crystal; space group; system; method; remark; ionization energy [eV]; observed
InS; P6₃/mmc, hexagonal; 2D form, number of layers: 1; DFT (LDA); -; 6.41; -
Sb₂Te₃; R3̄m, rhombohedral; 2D form, number of layers: 1; PBE+D4; -; 4.90; -
In4AlP5; Imm2; (100) surface, 4.1 Å film; DFT-PBE; -; 5.54; -
GeP; C2/m, monoclinic; 2D form, 2 monolayers; PBE+D3(BJ); doubtful: the k-mesh, or the interpolation on it, may be too coarse; 4.93; -
Pb₅S₂Se₂Te; R3̄m, rhombohedral; (112̄0) face, t_film = 8.6 Å; HSE03; -; 4.92; -
Sn₂Se₃S; -; 2D form; DFT-PBE; -; 6.15; -
Ge₂Si; Pmn2₁, orthorhombic; (1 0 0) face, H-capped slab of thickness 5.9 Å; RPBE; -; 4.59; -
TiPt₂Te₂Se₄; -; 2D form; DFT-HSE06; doubtful; 5.00; -
SnSiO₄; Cmmm, orthorhombic; (0 1 0) face, t_film = 9.7 Å; DFT-PBE; -; 6.92; -
Y₂Sc₂InN₅; I4mm, tetragonal; (1 1 0) face, t_film = 9.4 Å; DFT-PBEsol; -; 3.47; -
monoclinic Ag₂CO₃; -; (0 0 1) face, t_film = 9.8 Å; DFT-PBEsol; -; 6.13; -
Ga₂TeSe; P3̄m1, trigonal; 2D form, 2 monolayers; PBE+D3(BJ); -; 5.36; -
tiemannite (HgSe); -; (1 1 0) face, t_film = 11.1 Å; PBE+D3(BJ); -; 5.31; HgSe (F-43m): ionisation energy = 5.8 eV (photoelectric threshold)
W₂S₃Se; Cm, monoclinic; 2D form, number of layers: 1; rev-vdW-DF2; doubtful; 5.54; -
WS₂; P6₃/mmc, hexagonal; 2D form, 3 monolayers; DFT (LDA); -; 5.36; WS2 (R3m): ionisation energy = 5.74 eV (film, 1 layer)
SiGe; Iba2; (100) surface, 6.8 Å film, hydrogen-capped; revPBE; -; 4.17; -